First-principles data

PW91 gives In2Al4PAs5 [Cm, no. 8] a calculated bandgap of 1.1 eV.
HSE03 predicts that AgLaO2 [I41/amd] (on the lattice of AgNdO2) has a calculated bandgap of 1.3 eV.
HSE03 gives TiSnS4 [I-4, no. 82] (-1.5% strain applied along the [001] axis) a calculated bandgap of 1.7 eV.
revPBE gives Na2LiAsO4 [P-6m2, no. 187] a calculated bandgap of 0.0 eV.
HSE06@PBE predicts that PbPtHfO4 [I4mm] has a calculated bandgap of 1.9 eV.
HSE03 predicts that perovskite sodium magnesium trifluoride [Pnma, no. 62] (+1.5% strain applied along the [100] axis) has a calculated bandgap of 8.9 eV.
PBE predicts that Cd3AsP [Cmme] has a calculated bandgap of 0.0 eV.
r²SCAN predicts that Li2GaAlGe2 [Ima2, no. 46] has a calculated bandgap of 0.2 eV.
PBE gives TmYAg2 [Fm-3m, no. 225] (+0.75% isotropic strain within the (111) plane) a calculated bandgap of 0.0 eV.
PBEsol+D3(BJ) gives In2Al2NAs3 [Pm] a calculated bandgap of 0.0 eV.
HSE06 predicts that Zn2SeS [P-4m2] (-1% biaxial strain in the (001) plane) has a calculated bandgap of 2.5 eV.
r²SCAN predicts that CrNi4 [I4/m, no. 87] has a calculated bandgap of 0.0 eV.
GW (G0W0 from PBE) predicts that ordered In0.5Al0.5N [P3m1, no. 156] (+0.75% strain applied along the [0001] axis) has a calculated bandgap of 1.6 eV. As measured, In0.5Al0.5N (alloy, wurtzite, P63mc) has an optical gap of 2.56 eV (film, sputtered on sapphire, degenerate n-type 10^20-10^21 cm-3, Burstein-Moss shifted).
GFN1-xTB (tight binding) predicts that ordered Sn0.1Si0.4Ge0.5 [I-4, no. 82] (uniaxial ε_[001] = +1%, ε_⊥ = 0) has a calculated bandgap of 0.4 eV.
GW (G0W0 from LDA) gives RbCl (rubidium chloride) [Pm-3m, no. 221] (+3.6% strain applied along the [110] axis) a calculated bandgap of 7.7 eV. As measured, unstrained RbCl (rocksalt, Fm-3m) has a band gap of 8.2 eV (80 K, direct, Γ15(3/2)-Γ1 interband threshold, optical absorption).
LAK predicts that W5Mo [Cmmm, no. 65] has a calculated bandgap of 0.0 eV.
PBE gives B2 CoAl [Pm-3m] (+0.5% biaxial strain in the (110) plane) a calculated bandgap of 0.0 eV. Experiment gives unstrained CoAl (Pm-3m) a band gap of 0 eV (metallic, no gap).
WC gives In2Ga2PSb3 [Amm2] a calculated bandgap of 0.0 eV.
PBEsol predicts that Y2Co2O3S3 [P-4m2, no. 115] has a calculated bandgap of 0.0 eV.
AM05 predicts that TiMo [R-3m, no. 166] (P = 6 GPa) has a calculated bandgap of 0.0 eV.
HSE06@PBE predicts that a sheet of CdPb5O6 has a calculated bandgap of 3.3 eV.
HSE06@PBE predicts that corundum-type In2O3 [R-3c] has a calculated bandgap of 2.6 eV. Experiment gives In2O3 (R-3c) an optical gap of 3.7 eV (corundum (α)).
PBE+D4 predicts that As2Te2Se [R3m, no. 160] (lattice parameters set to As2Te2S values) has a calculated bandgap of 0.0 eV. Measurements on unstrained As2Te2Se (amorphous) find an optical gap of 1.2 eV (absorption gap extrapolated to 0 K).
HSE06@PBE predicts that Cd2SeTe [Pmn21] has a calculated bandgap of 1.0 eV.
HSEsol gives rhombohedral germanium(II) selenide [R3m, no. 160] a calculated bandgap of 0.6 eV. In the lab, GeSe (Pnma) shows a band gap of 1.08 eV (powder, optical reflectance).
r²SCAN gives LuNiFeO4 [R3m, no. 160] (+3.6% isotropic strain within the (0001) plane) a calculated bandgap of 0.0 eV.
LDA predicts that ordered In0.5Sc0.5N [P4/mmm, no. 123] (lattice parameters set to YScN2 values) has a calculated bandgap of 0.2 eV.
HSE06 gives YScAl2N4 [Pmm2, no. 25] (-4.5% strain applied along the [100] axis) a calculated bandgap of 1.7 eV.
PBEsol+U predicts that HfZr2TiO8 [P2, no. 3] (under +1.5% shear between [010] and [001]) has a calculated bandgap of 3.2 eV.
r²SCAN gives CuPd2AuSn2 [P-3m1, no. 164] (P = 10 GPa) a calculated bandgap of 0.0 eV.
WC gives marcasite-type copper diselenide (+1.6% isotropic strain within the (001) plane) a calculated bandgap of 0.0 eV. When unstrained CuSe2 (Pa-3) is measured, the band gap is 0 eV (a metal, no gap).
PBE gives ordered Zr0.5Ti0.5O2 [Pmn21, no. 31] (+2% strain applied along the [100] axis) a calculated bandgap of 3.2 eV. When unstrained Zr0.5Ti0.5O2 (alloy, Pbcn) is measured, the band gap is 3.65 eV (diffuse reflectance at room temperature).